DFT results

Formula & Space group & System & measured & Theory & Remark & Highest zone-center phonon [cm-1] \\
\hline
2H delafossite copper aluminum oxide & - & - & CuAlO2 (delafossite, R-3m): highest zone-centre phonon 767 cm⁻¹ (powder, Raman spectroscopy) & rigid-ion Morse (force field) & without LO-TO splitting & 979 \\
TiMoCoAl & No. 47 & - & - & EAM (force field) & doubtful: it relaxed to a cell whose proportions differ from the given one's by over 8%; without LO-TO splitting & 303 \\
MnCo₂ & No. 164 & at 2.5 gigapascals & - & LDA & without LO-TO splitting & 329 \\
ordered Ge₀.₄Si₀.₆O₂ & No. 5 & - & - & rigid-ion Morse (force field) & without LO-TO splitting & 1039 \\
ordered In₀.₅Ga₀.₅S & No. 160 & lattice parameters set to InGaSe₂ values & - & MACE-MPA-0+D3(BJ) (machine-learned potential) & without LO-TO splitting & 285 \\
LiBaBi & No. 189 & uniaxial strain ε = +1% along [0001] & - & PBE & without LO-TO splitting & 237 \\
BiGaPAs & No. 156 & - & - & PBEsol & without LO-TO splitting & 351 \\
ordered Ga₀.₁₂₅Al₀.₈₇₅P & No. 6 & - & - & PET-MAD-S 1.6 (machine-learned potential) & without LO-TO splitting & 435 \\